Computed values

Formula; Symmetry; System; Functional; Remark; Result; measured
cubic strontium stannate; -; -; DFT-PBEsol; -; "Poisson's ratio (Hill average) 0.250; longitudinal speed of sound in a polycrystal 6.695 km/s; transverse speed of sound in a polycrystal 3.865 km/s; elastic Debye temperature 537.5 K"; -
rocksalt magnesium selenide; Fm3̄m; -; DFT-PBE; -; "Poisson's ratio (Hill average) 0.222; longitudinal speed of sound in a polycrystal 5.330 km/s; transverse speed of sound in a polycrystal 3.185 km/s; elastic Debye temperature 381.3 K"; -
AuCu3-type YIn₃; Pm3̄m; -; DFT-PBEsol; -; "Poisson's ratio (Hill average) 0.291; longitudinal speed of sound in a polycrystal 3.697 km/s; transverse speed of sound in a polycrystal 2.007 km/s; elastic Debye temperature 231.7 K"; -
diphosphorus trioxide; Fd3̄m; -; r²SCAN+D3(BJ); -; "Poisson's ratio (Hill average) 0.248; longitudinal speed of sound in a polycrystal 2.745 km/s; transverse speed of sound in a polycrystal 1.590 km/s; elastic Debye temperature 206.6 K"; -
δ-niobium mononitride; -; -; DFT-PBEsol; -; "Poisson's ratio (Hill average) 0.321; longitudinal speed of sound in a polycrystal 7.830 km/s; transverse speed of sound in a polycrystal 4.022 km/s; elastic Debye temperature 612.6 K"; "Poisson's ratio = 0.26 (sound velocity), Debye temperature = 363 K (calorimetric, heat capacity); NbN (hexagonal epsilon-NbN, P63/mmc): longitudinal speed of sound = 8.77 km/s (ceramic, 300 K, ultrasonic interferometry), transverse speed of sound = 4.91 km/s (ceramic, 300 K, ultrasonic interferometry)"
zinc-blende CdSe; F-43m; -; DFT-PBEsol; -; "Poisson's ratio (Hill average) 0.364; longitudinal speed of sound in a polycrystal 3.607 km/s; transverse speed of sound in a polycrystal 1.665 km/s; elastic Debye temperature 183.9 K"; "CdSe (P63mc): Poisson's ratio = 0.37, longitudinal speed of sound = 3.57 km/s (single crystal, low temperature, resonant Brillouin scattering), Debye temperature = 181.7 K (at 0 K); CdSe (hexagonal, class 6mm, P63mc): transverse speed of sound = 1540 m/s (piezoelectrically stiffened shear mode v4D)"
ordered Ca₃Si₀.₅Ge₀.₅N; Fm3̄m; -; DFT-PBEsol; -; "Poisson's ratio (Hill average) 0.224; longitudinal speed of sound in a polycrystal 6.372 km/s; transverse speed of sound in a polycrystal 3.798 km/s; elastic Debye temperature 450.8 K"; -
alpha-tin; Fd3̄m; -; PW91; -; "Poisson's ratio (Hill average) 0.264; Vickers hardness (empirical estimate) 3.112 GPa; longitudinal speed of sound in a polycrystal 3.446 km/s; transverse speed of sound in a polycrystal 1.951 km/s; elastic Debye temperature 194.9 K"; "Debye temperature = 210 K (gray, calorimetric, low-temperature limit); Sn (I41/amd): Vickers hardness = 0.0647 GPa (polycrystal, load 0.49 N, 298 K, Vickers microhardness), transverse speed of sound = 1.67 km/s (polycrystal, 295 K); Sn (beta (white tin), I41/amd): Poisson's ratio = 0.33; Sn (phase not stated): longitudinal speed of sound = 3.32 km/s (bulk (plate) velocity)"
barium titanium oxide; Pm3̄m; in the unit cell of PbTiO₃; DFT-r2SCAN; -; "Poisson's ratio (Hill average) 0.246; longitudinal speed of sound in a polycrystal 8.066 km/s; transverse speed of sound in a polycrystal 4.679 km/s; elastic Debye temperature 673.0 K"; unstrained BaTiO3 (P4mm): Poisson's ratio = 0.31 (polycrystal), longitudinal speed of sound = 5.47 km/s (thickness mode of piezoelectric plate), transverse speed of sound = 3.03 km/s (density 5.5 g/cm3)
carbon; Fd3̄m; -; DFT-PBEsol; -; "Poisson's ratio (Hill average) 0.077; Vickers hardness (empirical estimate) 79.81 GPa; longitudinal speed of sound in a polycrystal 18.02 km/s; transverse speed of sound in a polycrystal 12.20 km/s; elastic Debye temperature 2229 K"; Poisson's ratio = 0.07 (diamond, CVD), Knoop hardness = 7000 kgf/mm², or 68.65 GPa (diamond, natural), longitudinal speed of sound = 18000 m/s (diamond, average value), transverse speed of sound = 12.3 km/s (diamond, derived from measured elastic constants), Debye temperature = 1860 K (diamond, approximate)
cubic indium(III) phosphide; F4̄3m; -; DFT (LDA); -; "Poisson's ratio (Hill average) 0.294; Vickers hardness (empirical estimate) 5.120 GPa; longitudinal speed of sound in a polycrystal 4.886 km/s; transverse speed of sound in a polycrystal 2.641 km/s; elastic Debye temperature 300.5 K"; Poisson's ratio = 0.369 (zincblende, single crystal, 300 K, stress and transverse strain within {111} plane, from measured elastic constants, ultrasonic wave velocities), microindentation hardness = 4.1 GPa, longitudinal speed of sound = 5.13 km/s, transverse speed of sound = 3.08 km/s, Debye temperature = 420 K (cubic, 300 K)
aluminum arsenide; Pa3̄; -; DFT-r2SCAN; -; "Poisson's ratio (Hill average) 0.224; Vickers hardness (empirical estimate) 7.537 GPa; longitudinal speed of sound in a polycrystal 5.920 km/s; transverse speed of sound in a polycrystal 3.531 km/s; elastic Debye temperature 420.9 K"; "AlAs (F-43m): longitudinal speed of sound = 5.7 km/s (approximate, derived from GaAs/AlAs superlattice line frequencies with elastic model, along growth axis, Raman folded acoustic phonons); AlAs (sphalerite, F-43m): microindentation hardness = 500 kgf/mm², Debye temperature = 417 K; AlAs (zincblende, F-43m): Poisson's ratio = 0.26"
sodium thioarsenate; I4̄3m; -; DFT (LDA); -; "Poisson's ratio (Hill average) 0.328; longitudinal speed of sound in a polycrystal 4.135 km/s; transverse speed of sound in a polycrystal 2.092 km/s; elastic Debye temperature 256.1 K"; -
AgPb₃; Pm3̄m; -; DFT-PBE; -; "Poisson's ratio (Hill average) 0.398; longitudinal speed of sound in a polycrystal 2.328 km/s; transverse speed of sound in a polycrystal 0.960 km/s; elastic Debye temperature 106.0 K"; -
ordered Ga₀.₅Al₀.₁₂₅In₀.₃₇₅As; R3m; -; DFT (LDA); doubtful: the k-mesh, or the interpolation on it, may be too coarse; "Poisson's ratio (Hill average) 0.284; Vickers hardness (empirical estimate) 4.786 GPa; longitudinal speed of sound in a polycrystal 4.413 km/s; transverse speed of sound in a polycrystal 2.422 km/s; elastic Debye temperature 278.7 K"; -
zincblende gallium(III) phosphide; F4̄3m; -; DFT-PBE; -; "Poisson's ratio (Hill average) 0.228; Vickers hardness (empirical estimate) 7.665 GPa; longitudinal speed of sound in a polycrystal 6.007 km/s; transverse speed of sound in a polycrystal 3.564 km/s; elastic Debye temperature 426.5 K"; Poisson's ratio = 0.244 (isotropic average of measured elastic constants), Knoop hardness = 964 kgf/mm² (zincblende), longitudinal speed of sound = 6.32 km/s (298 K), transverse speed of sound = 3.75 km/s, Debye temperature = 445 K (cubic, 300 K)